* orthorhombic HfSnSi4Ge6 [C222]: SevenNet-l3i5 (machine-learned potential) volume per atom 23.8 A^3/atom
* cubic Co4AlSiO8 [F-43m], +2.4% uniaxial strain along [111]: PET-OMat-S (machine-learned potential) volume per atom 10.1 A^3/atom
* HfGe2 [Cmcm], +0.5% biaxial strain in the (001) plane: r2SCAN volume per atom 17.8 A^3/atom [measured: unstrained HfGe2 (Cmcm): volume = 18.03 Å³/atom (diffraction)]
* rhombohedral YScN2 (yttrium scandium nitride) [R-3m]: PBE volume per atom 13.1 A^3/atom
* Ni3C [Pnma]: MACE-MPA-0 (machine-learned potential) volume per atom 9.3 A^3/atom
* rhombohedral ordered Cd0.5Hg0.5S0.5Te0.5 [R3m], at 1 GPa: MACE-MPA-0 (machine-learned potential) volume per atom 31.1 A^3/atom
* Ba3ZrTi2O9 [P4mm]: CHGNet 0.3.0 (machine-learned potential) volume per atom 14.0 A^3/atom
* monoclinic Cu2BiS3 (copper bismuth sulfide) [P21/c]: PBEsol volume per atom 20.9 A^3/atom